Computed values

Calculations on GeSSe (I2_12_12_1, no. 24) with LDA (remark: doubtful: it relaxed to a cell whose proportions differ from the given one's by over 8%) yield a transverse wave speed cT in a polycrystalline solid of 1.947 km/s and a Debye temperature from elastic constants of 224.2 K.

Calculations on Pb2ZrTiO6 (P4mm) with r²SCAN yield a transverse wave speed cT in a polycrystalline solid of 2.433 km/s and a Debye temperature from elastic constants of 337.9 K.

Calculations on BiFeO3 (R3c) (at 5 GPa) with r²SCAN+rVV10 yield a transverse wave speed cT in a polycrystalline solid of 2.485 km/s and a Debye temperature from elastic constants of 365.1 K.

With rVV10, we obtain for zirconium(IV) selenide (ZrSe2) (Pca2_1, no. 29) a transverse wave speed cT in a polycrystalline solid of 2.312 km/s and a Debye temperature from elastic constants of 267.0 K.

With r²SCAN, we obtain for W2PtNi (Pmmm) a transverse wave speed cT in a polycrystalline solid of 2.309 km/s and a Debye temperature from elastic constants of 318.6 K.

Calculations on TiMg2SiO6 (R-3, no. 148) (R-3 chemical order, 100% hetero-pairs) with SevenNet-0 (machine-learned potential) yield a transverse wave speed cT in a polycrystalline solid of 4.499 km/s and a Debye temperature from elastic constants of 698.9 K.

Calculations on CrTiN2 (Fd-3m, no. 227) with PET-OMat-S (machine-learned potential) yield a transverse wave speed cT in a polycrystalline solid of 4.375 km/s and a Debye temperature from elastic constants of 694.8 K.

Calculations on 3C-SiC (F-43m) with SevenNet-l3i5 (machine-learned potential) yield a transverse wave speed cT in a polycrystalline solid of 6.277 km/s and a Debye temperature from elastic constants of 945.9 K. Measurements on it find a Debye temperature of 1200 K (3C, quoted as acoustic-phonon Debye temperature, approximate). Measurements on SiC (phase not stated) find a transverse speed of sound of 7600 m/s (ceramic, 1.8% porosity).

With AM05, we obtain for ordered Mg0.5Cd0.25Zn0.25O (Pm, no. 6) a transverse wave speed cT in a polycrystalline solid of 2.730 km/s and a Debye temperature from elastic constants of 389.8 K.

Calculations on HfS2 (Pa-3) with PBE+D3(BJ) yield a transverse wave speed cT in a polycrystalline solid of 2.474 km/s and a Debye temperature from elastic constants of 303.4 K.

With RPBE, we obtain for ordered Mg0.25Cd0.5Zn0.25O (Pm, no. 6) a transverse wave speed cT in a polycrystalline solid of 2.283 km/s and a Debye temperature from elastic constants of 312.5 K.

Calculations on RbAgCuBr4 (P4/nmm) with MACE-MPA-0 (machine-learned potential) yield a transverse wave speed cT in a polycrystalline solid of 1.588 km/s and a Debye temperature from elastic constants of 159.1 K.

With PET-MAD-S 1.6 (machine-learned potential), we obtain for WHfN2 (Ama2, no. 40) a transverse wave speed cT in a polycrystalline solid of 3.846 km/s and a Debye temperature from elastic constants of 570.6 K.

Calculations on scandium orthoaluminate (ScAlO3) (R3, no. 146) (R3 chemical order, 62% hetero-pairs) with rigid-ion Morse (force field) yield a transverse wave speed cT in a polycrystalline solid of 4.975 km/s and a Debye temperature from elastic constants of 766.9 K. When ScAlO3 (perovskite, Pnma) is measured, the transverse speed of sound is 5.72 km/s (isotropic aggregate).

With GGA-PBE, we obtain for GaLiAsCl (I2_12_12_1, no. 24) a transverse wave speed cT in a polycrystalline solid of 1.861 km/s and a Debye temperature from elastic constants of 216.1 K.

With GGA-PBEsol, we obtain for SiGe (P21) a transverse wave speed cT in a polycrystalline solid of 3.493 km/s and a Debye temperature from elastic constants of 430.1 K.

Calculations on LiK2Sb (Cmcm, no. 63) with GGA-PBE yield a transverse wave speed cT in a polycrystalline solid of 1.871 km/s and a Debye temperature from elastic constants of 187.3 K.

Calculations on InN (F-43m) with PBEsol+D3 yield a transverse wave speed cT in a polycrystalline solid of 2.689 km/s and a Debye temperature from elastic constants of 362.7 K. Experimentally, InN (P63mc) has a Debye temperature of 660 K (298 K).

With GFN1-xTB (tight binding), we obtain for 4H-Ge (P63/mmc) a transverse wave speed cT in a polycrystalline solid of 2.539 km/s and a Debye temperature from elastic constants of 291.4 K. Experimentally, Ge (cubic, Fd-3m) has a transverse speed of sound of 3.207 km/s (0 K). Experimentally, Ge (phase not stated) has a Debye temperature of 378 K (elastic-limit (low-temperature) value, semiconducting phase).

Calculations on ordered HfSn0.5Ge0.5O4 (Immm, no. 71) with GGA-PBEsol yield a transverse wave speed cT in a polycrystalline solid of 3.548 km/s and a Debye temperature from elastic constants of 521.0 K.

Calculations on rutile iron difluoride (P4_2/mnm, no. 136) with GGA-PBEsol (remark: doubtful) yield a transverse wave speed cT in a polycrystalline solid of 2.580 km/s and a Debye temperature from elastic constants of 379.2 K. In the lab, it shows a Debye temperature of 298 K.

Calculations on ordered GaP0.6As0.4 (R3m, no. 160) with GGA-PBE yield a transverse wave speed cT in a polycrystalline solid of 3.234 km/s and a Debye temperature from elastic constants of 380.7 K.

With GGA-PBEsol, we obtain for tungsten hemicarbide (W2C) (Pnnm, no. 58) a transverse wave speed cT in a polycrystalline solid of 3.265 km/s and a Debye temperature from elastic constants of 469.4 K. When W2C (phase not stated) is measured, the Debye temperature is 330 K.

With GGA-PBE, we obtain for ordered Ta0.5Nb0.5 (Cmmm, no. 65) a transverse wave speed cT in a polycrystalline solid of 2.041 km/s and a Debye temperature from elastic constants of 260.3 K. When Ta0.5Nb0.5 (alloy, Im-3m) is measured, the Debye temperature is 260 K (calorimetric, low-temperature specific heat).